DFT results

According to r2SCAN, Pb3Eu (No. 221) has a volume of 30 Å³ per atom. Experimentally, it has a volume of 29.74 Å³/atom (diffraction). At the r2SCAN+rVV10 level, Bi4CdBa2Li3 (No. 115) shows a volume of 28 Å³ per atom. According to r2SCAN+rVV10, BaSr3Te4 (Pm-3m) has a volume of 39 Å³ per atom. At the r2SCAN level, Sn3Pt12Mn (No. 123) shows a volume of 16 Å³ per atom. According to r2SCAN, Sr2IrSn8 (P4/mmm) has a volume of 26 Å³ per atom. According to r2SCAN, Al3Zn3Sc2 (No. 38) has a volume of 17 Å³ per atom. According to r2SCAN, Ga9CuSc2 (No. 123) has a volume of 16 Å³ per atom. At the r2SCAN level, YCaBaSbO6 (No. 216) shows a volume of 14 Å³ per atom.